Calculated properties

P4 V1 (No. 15), (100) in-plane biaxial strain of -2.4% | LDA | volume 14.6 Å³/atom
C1 F1 O3 Rb1 Sr1 (No. 187) | r²SCAN+D3(BJ)-ATM | volume 16.4 Å³/atom [experimental value: volume = 16.65 Å³/atom (293 K, diffraction)]
Si6 W2 Zr1 (No. 21) | r²SCAN+rVV10 | volume 14.2 Å³/atom
TiO2 (P-3m1) | r²SCAN+D3(BJ) | volume 11.5 Å³/atom [experimental value: TiO2 (P42/mnm): volume = 10.41 Å³/atom (diffraction)]
Ag2 Au1 In1 (No. 123) | HSE06 | volume 19.0 Å³/atom
Fe3 In1 Sn2 (No. 191) | PBEsol (remark: not the ground state) | volume 17.1 Å³/atom
Al3 As1 Te2 (No. 12) | PBEsol | volume 22.0 Å³/atom
Fr1 Te2 Y1 (No. 194) | r²SCAN+SOC | volume 40.6 Å³/atom
C1 Hf1 In1 Sc2 (No. 123), ε_[110] = +0.5%, uniaxial | vdW-DF-cx | volume 18.3 Å³/atom
Ca1 Pt2 Y1 (No. 225) | rMS-RPBEl | volume 21.2 Å³/atom
In1 Pt1 Zn1 (No. 216) | LDA | volume 18.7 Å³/atom
ordered Ba1.5Sr0.5Ag2Se3 (No. 8), (100) in-plane biaxial strain of -1.5% | PBEsol | volume 26.1 Å³/atom